DFT results

According to r²SCAN, rhombohedral Ni₅Fe₃ (R3̄m, No. 166) has a magnetic moment of 1.50 μ_B/atom.
At the GGA-PBEsol level, rhombohedral TlSmTe₂ (R3̄m, No. 166) shows a magnetic moment of 1.30 μ_B/atom.
According to r²SCAN, UCu2Si2 (P4/nmm) has a magnetic moment of 0.47 μ_B/atom. In experiments on UCu2Si2 (I4/mmm), the saturation moment per atom is 0.31 μB (single crystal, 4.2 K, magnetisation).
According to MS-B86bl, tetragonal Ga₃Co₂Mn (P4/mmm, No. 123) (lattice fixed to that of MnCo₂Al₃) has a magnetic moment of 0.41 μ_B/atom.
According to r²SCAN, orthorhombic CuAgNiCo (Pmm2, No. 25) has a magnetic moment of 0.61 μ_B/atom.
According to r²SCAN, monoclinic H₄FeO₂Br₂ (C2/m, No. 12) (ferromagnetic alignment) has a magnetic moment of 0.44 μ_B/atom.
At the r²SCAN level, rhombohedral Ni₂Co₂Fe (R3m, No. 160) (-1.5% biaxial strain parallel to (0001)) shows a magnetic moment of 1.52 μ_B/atom.
At the r2SCAN+SOC level, LiTiZr2O6 (I4/m) (on the lattice of LiTiPb2O6) shows a magnetic moment of 0.10 μ_B/atom.
According to OFR2, orthorhombic TlU₂Se₆ (Immm, No. 71) (remark: doubtful: the k-mesh, or the interpolation on it, may be too coarse) has a magnetic moment of 0.39 μ_B/atom.
According to LDA, orthorhombic Rh₂UGe₂ (Fmmm, No. 69) has a magnetic moment of 0.00 μ_B/atom.
According to GGA-PBEsol, tetragonal NbCrCN (P4/mmm, No. 123) (+2.4% biaxial strain parallel to (001)) has a magnetic moment of 0.00 μ_B/atom.
At the r²SCAN level, orthorhombic Co₂O (Pnnm, No. 58) shows a magnetic moment of 1.41 μ_B/atom.